Calculated properties

HSE06 hybrid DFT predicts that Cl substituting for Se (site 2 of 3) in Cd2SeTe (Pmm2) (1 in 6) has a calculated widest gap near the Fermi level of 0.991 eV and a calculated gap between filled and empty levels of 0.000 eV.
B3LYP predicts that HgCdSTe (R3m, no. 160) (remark: doubtful: the run may have ended in a false, metastable or unconverged electronic or spin state) has a calculated widest gap near the Fermi level of 0.606 eV and a calculated gap between filled and empty levels of 0.606 eV.
r2SCAN+D3(BJ) gives Sr2Zn2Sb2O (P6_3/mmc, no. 194) a calculated widest gap near the Fermi level of 0.890 eV and a calculated gap between filled and empty levels of 0.890 eV.
HSE06 hybrid DFT predicts that a neutral sulfur-on-selenium antisite defect (SSe) in Pb4S2SeTe (R-3m, no. 166) (32-site supercell) has a calculated widest gap near the Fermi level of 0.942 eV and a calculated gap between filled and empty levels of 0.942 eV.
r2SCAN meta-GGA gives ZnN2H4Te (P2_1, no. 4) a calculated widest gap near the Fermi level of 2.758 eV and a calculated gap between filled and empty levels of 2.758 eV.
optPBE-vdW predicts that Co substituting for Pt (site 1 of 2) in Ti3Pt2NiSi3 (P3m1) (1 in 8) has a calculated widest gap near the Fermi level of 0.855 eV and a calculated gap between filled and empty levels of 0.000 eV.
HISS+SOC predicts that antimony replacing bismuth (SbBi) in K2YBiS4 (P2/m, no. 10) (site fraction 1/4) has a calculated widest gap near the Fermi level of 2.232 eV and a calculated gap between filled and empty levels of 2.232 eV.
DD-r2SCANH gives indium replacing thallium (InTl) (next to 3 F and 3 O) in Tl3TeO3F3 (R3, no. 146) (site fraction 1/9) a calculated widest gap near the Fermi level of 2.939 eV and a calculated gap between filled and empty levels of 2.939 eV.
HISS gives Mn2Cr3AlSe8 (R-3m, no. 166) a calculated widest gap near the Fermi level of 1.451 eV, a calculated gap between filled and empty levels of 1.451 eV and a largest spin moment on one atom of 4.532 μB.
HSE06 hybrid DFT predicts that Ag2Cd4Tl2S7Cl (Cm, no. 8) (pair in the far arrangement) has a calculated widest gap near the Fermi level of 0.694 eV and a calculated gap between filled and empty levels of 0.603 eV.
r2SCAN0 predicts that Ba2LaRuO6 (P-1) (remark: not the ground state) has a calculated widest gap near the Fermi level of 3.562 eV, a calculated gap between filled and empty levels of 3.562 eV and a largest spin moment on one atom of 2.280 μB. Experimentally, Ba2LaRuO6 (P-1) has an ordered moment of 1.96 μB (powder, for Ru, neutron diffraction).
DFT (PBEsol) gives Rb2B2Se7 (P-1, no. 2) a calculated widest gap near the Fermi level of 1.761 eV and a calculated gap between filled and empty levels of 1.761 eV.
HSE06 hybrid DFT predicts that MgCd3Po4 (I-42m, no. 121) has a calculated widest gap near the Fermi level of 0.580 eV and a calculated gap between filled and empty levels of 0.580 eV.
DFT (PBEsol) predicts that bismuth replacing mercury (BiHg) in HgZn2S3 (P2_1, no. 4) (site fraction 1/4) has a calculated widest gap near the Fermi level of 1.205 eV and a calculated gap between filled and empty levels of 0.000 eV.
HSE06 hybrid DFT predicts that Mo3VTe8 (P-6m2) has a calculated widest gap near the Fermi level of 0.497 eV, a calculated gap between filled and empty levels of 0.497 eV and a largest spin moment on one atom of 1.489 μB.
WC predicts that Ga4NP2As (P-4m2, no. 115) has a calculated widest gap near the Fermi level of 0.217 eV and a calculated gap between filled and empty levels of 0.217 eV.